GW (G0W0@r2SCAN) run on orthorhombic TiGeO4 in P2_12_12 finished: calculated max. energy gap near EF = 3.964 eV, calculated energy of the lowest unoccupied state relative to the highest occupied state = 3.964 eV
LDA run on trigonal Cd7ZnTe8 in P3m1 finished: calculated max. energy gap near EF = 0.447 eV, calculated energy of the lowest unoccupied state relative to the highest occupied state = 0.447 eV
PBEsol+D3 run on tetragonal Al7As5Sb2 in I-4m2, neutral Sb-site vacancy, supercell of 28 atoms finished: calculated max. energy gap near EF = 0.215 eV, calculated energy of the lowest unoccupied state relative to the highest occupied state = 0.000 eV
TASK run on Sc3InAl2N6 in C2/m, neutral Al vacancy, 36-atom cell finished: calculated max. energy gap near EF = 2.549 eV, calculated energy of the lowest unoccupied state relative to the highest occupied state = 0.000 eV
HISS run on alpha-copper(II) orthovanadate in P-1 finished: calculated max. energy gap near EF = 3.686 eV, calculated energy of the lowest unoccupied state relative to the highest occupied state = 3.686 eV, maximum site-projected spin moment = 0.797 μB; vs expt.: band gap 2.18 eV (powder, diffuse reflectance)
HSE06+D3(BJ) run on orthorhombic ZrSSe in Pmn2_1, Te at the S position (site 2 of 2), 12.5% Te-doped finished: calculated max. energy gap near EF = 0.705 eV, calculated energy of the lowest unoccupied state relative to the highest occupied state = 0.705 eV; vs expt.: ZrSSe (P-3m1): band gap 1.46 eV (single crystal, n-type, approximate)
r2SCAN0 run on La3NbO7 in C2221, W substituting for Nb, 1 in 4 finished: calculated max. energy gap near EF = 2.774 eV, calculated energy of the lowest unoccupied state relative to the highest occupied state = 2.623 eV, total magnetic moment per cell = 1 μB, maximum site-projected spin moment = 0.528 μB; vs expt.: undoped La3NbO7 (phase not stated): band gap 3.9 eV (powder)
PBEsol run on monoclinic Cd2Zn2S3Se in P2, P at the Se position, substituted fraction x = 1/4 finished: calculated max. energy gap near EF = 1.135 eV, calculated energy of the lowest unoccupied state relative to the highest occupied state = 0.000 eV
GW (G0W0@PBEsol) run on monoclinic La2Ti2O7 (lanthanum dititanate) in C2/m finished: calculated max. energy gap near EF = 6.005 eV, calculated energy of the lowest unoccupied state relative to the highest occupied state = 6.005 eV; vs expt.: La2Ti2O7 (P21): optical gap 4.05 eV (from a Tauc plot, at an unstated temperature, by diffuse reflectance, on a powder)
HSE06 run on InNiO3 in R3c, Cd substituting for Ni, 1 in 8 finished: calculated max. energy gap near EF = 1.005 eV, calculated energy of the lowest unoccupied state relative to the highest occupied state = 1.005 eV, maximum site-projected spin moment = 1.621 μB
r2SCAN run on wolframite-type nickel molybdate in P2/c, Li at the Ni position, 25% Li-doped (remark: not the ground state) finished: calculated max. energy gap near EF = 1.297 eV, calculated energy of the lowest unoccupied state relative to the highest occupied state = 0.000 eV; vs expt.: undoped NiMoO4 (P2/c): band gap 1.7 eV (polycrystal, 295 K, optical reflectance edge)
r2SCAN+D4 run on tetragonal Al2PAs in P-4m2 finished: calculated max. energy gap near EF = 1.788 eV, calculated energy of the lowest unoccupied state relative to the highest occupied state = 1.788 eV
DD-PBE0 run on orthorhombic Cs2PdS2 in Cmc2_1, Pt at the Pd position, 25% Pt-doped finished: calculated max. energy gap near EF = 2.347 eV, calculated energy of the lowest unoccupied state relative to the highest occupied state = 2.347 eV
r2SCANh run on monoclinic UCu2P2O10 in C2/m, Se at the O position (site 4 of 4), substituted fraction x = 1/20 (remark: doubtful) finished: calculated max. energy gap near EF = 1.482 eV
AK13 run on trigonal KPtO6I in P312 finished: calculated max. energy gap near EF = 2.676 eV, calculated energy of the lowest unoccupied state relative to the highest occupied state = 2.676 eV
HSE06 run on Mg2SeTe in Cm, In substituting for Mg (site 4 of 4), 1 in 16 finished: calculated max. energy gap near EF = 1.577 eV, calculated energy of the lowest unoccupied state relative to the highest occupied state = 0.455 eV, total magnetic moment per cell = 1 μB, maximum site-projected spin moment = 0.256 μB